DFT results

crystal, space group, case, experiment, method, remark, result
PbF2(111) surface, No. 225, 10.4 Å film, -, HSE06@PBE, -, valence band maximum below the vacuum level 7.9 eV
ThBaBr6, No. 51, "neutral Cu_i defect, 32-atom cell", -, PBE0, "doubtful: the k-mesh, or the interpolation on it, may be too coarse", theoretical largest energy gap near the Fermi level 2.938 eV
delta1-MoN(11-20) surface, -, 4.3 Å film, -, r²SCAN, doubtful: it includes the strain energy of another functional's geometry, surface energy σ 2.2 J m⁻²
Hg4SeTe2S, No. 6, -, -, Stillinger-Weber (force field), -, cell volume per atom 30 Å³/atom
La5LiSi4, No. 38, -, -, r²SCAN+D3(BJ), -, electronic DOS in a window of about ±0.4 eV centered on the Fermi energy 0.669 states/eV per atom
SnGeSTe(11-20) surface, No. 160, 8.3 Å film, -, HSE06@PBE, -, theoretical smallest valence-to-conduction band gap at the same k-point 1.190 eV
GeSi5, Imm2, "(100) surface, 3.9 Å film, hydrogen-capped", -, PBE0@PBE, -, theoretical bandgap 3.6 eV
IrO2, -, "(100) film, about 11 Å thick", -, r²SCAN+SOC, -, electronic DOS in a window of about ±0.2 eV centered on the Fermi energy 0.633 states/eV per atom
Al4InP3As2(010) surface, No. 8, 8.0 Å film, -, r²SCAN, doubtful: it includes the strain energy of another functional's geometry, surface energy σ 0.9 J m⁻²
Al2Ga2InSb5(11-20) surface, No. 160, 8.8 Å film, -, PBEsol, -, electron affinity 4.1 eV
ZrO2, No. 68, "F_O defect, under +1.5% of biaxial strain in the (110) plane, 25% F", undoped ZrO2 (phase not stated): band gap = 5.8 eV, HSE06, "doubtful: the moment doesn't fit the electron count, so bands are partly filled on this k-mesh", theoretical largest energy gap near the Fermi level 4.266 eV; theoretical energy gap between occupied and unoccupied states 0.000 eV; total magnetic moment per cell 0.750 Bohr magnetons; maximum atom-resolved spin moment 0.224 Bohr magnetons
hexagonal-diamond Ge(0001) surface, -, "13.2 Å film, hydrogen-capped", -, HSE03, -, valence band maximum below the vacuum level 4.4 eV
ZnSiP2(11-20) surface, No. 156, 3.7 Å film, -, PBEsol, -, surface energy σ 0.5 J m⁻²
CrB-type PbBa(001) surface, No. 63, 9.6 Å film, -, AM05, -, surface energy σ 0.6 J m⁻²
Nb2YLaO8, No. 5, -, -, PBE, doubtful: it includes the strain energy of another functional's geometry, ΔH_mix relative to LaNbO4 (C2/c) and YNbO4 (C2/c) 11.27 meV atom⁻¹
WMo2, Cmmm, "(010) surface, 6.6 Å film", -, LDA, -, workfunction 5.1 eV
ordered Ga0.5Al0.5N(11-20) surface, No. 156, 6.3 Å film, -, PBE0@PBE, -, theoretical bandgap 4.1 eV
tolbachite (CuCl2), C2/m, -, "a = 6.799, b = 3.294, c = 6.772 Å (monoclinic layered, 2.55 K, neutron powder diffraction, on the paper's own axes), density = 3.4 g/cm³ (monoclinic, 298 K)", PBE+D3(BJ), -, unit cell dimension a 6.836 Å; b-axis lattice constant 3.316 Å; length of lattice vector c 6.538 Å; ρ_calc 3.456 g/cm^3; avg. NN distance rNN 2.284 Å; conventional unit-cell parameter β 119.3 degrees
ordered Ni2Ge0.5Si0.5, -, "(010) film, about 10 Å thick (on the ordered crystal's own axes), with Ti for the outermost Ge", -, LDA, -, workfunction 3.7 eV
Al4PAs2Sb(11-20) surface, No. 160, 8.1 Å film, -, r²SCAN, -, valence band maximum below the vacuum level 5.4 eV
delafossite CuYO2(11-20) surface, No. 166, 7.0 Å film, -, MACE-MPA-0 (machine-learned potential), -, surface energy σ 0.9 J m⁻²
PtTiSi, No. 62, -, -, PBE, -, cell volume per atom 15 Å³/atom
In2CdSe4(101) surface, No. 121, 5.3 Å film, bulk In2CdSe4 (P-42m): smallest direct gap = 1.72 eV (photocurrent spectral response in a photoelectrochemical cell), PBE, -, theoretical smallest valence-to-conduction band gap at the same k-point 1.312 eV
WRuO4, P-421m, "(100) surface, 4.8 Å film", -, PBEsol, -, surface energy σ 1.5 J m⁻²